DFT results

crystal & space group & functional & average volume per atom [A^3/atom] & lab value \\
\hline
BaHgPb & P63mc & r2SCAN & 34 & - \\
Ba$_{2}$MgTeO$_{6}$ & Fm-3m & PBE & 14 & - \\
LiAgO & I4/mmm & PBE & 14 & - \\
BaSrMn$_{2}$P$_{4}$ & Amm2 & r2SCAN & 23 & - \\
Hf$_{4}$Os$_{5}$Si & P4/mmm & r2SCAN & 16 & - \\
Pa$_{2}$VO$_{6}$ & C2/c & r2SCAN+rVV10 & 12 & - \\
Sr$_{3}$V$_{2}$H$_{2}$O$_{5}$ & I4/mmm & r2SCAN & 13 & - \\
BeI$_{2}$ & I-42d & r2SCAN+rVV10 & 32 & BeI2 (Ibam): volume = 34.29 Å³/atom (diffraction) \\
CsNa2AuTe2 & I4/mmm & r2SCAN & 40 & - \\
FeCo$_{4}$Al$_{3}$ & Im-3m & PBE & 12 & - \\
Li$_{2}$BaMn$_{2}$As$_{3}$ & P-4m2 & r2SCAN & 21 & - \\
NiTcO$_{3}$ & R3c & r2SCAN & 10 & - \\